[PET-OMAD-S (machine-learned potential)] C16 Zr2Ni, +3% biaxial strain in the (001) plane: cell volume per atom = 18.2 Å3/atom; vs experimental value: unstrained Zr2Ni (I4/mcm): volume = 18.32 Å³/atom (diffraction)
[PET-OMat-S+D3(BJ) (machine-learned potential)] As1 Br1 Pb1 Sr1 in Pmm2, no. 25: cell volume per atom = 42.5 Å3/atom
[GFN1-xTB (tight binding)] S2 W1 in P21/c, no. 14: cell volume per atom = 17.1 Å3/atom; vs experimental value: S2 W1 (R3m): volume = 17.74 Å³/atom (diffraction)
[r²SCAN] C1 Hf2 N3 Ti2 in R3m, no. 160: cell volume per atom = 10.8 Å3/atom
[SevenNet-0 (machine-learned potential)] ordered InP0.5Sb0.5 in P3m1, no. 156, at 2 GPa: cell volume per atom = 30.0 Å3/atom
[TPSS] BaC2 in P6/mmm: cell volume per atom = 12.4 Å3/atom
[GGA-PBEsol] Fe3 Mn1 N1 in P4/mmm, no. 123: cell volume per atom = 10.3 Å3/atom
[vdW-DF-C09] BaSrOSe in P4/mmm: cell volume per atom = 26.7 Å3/atom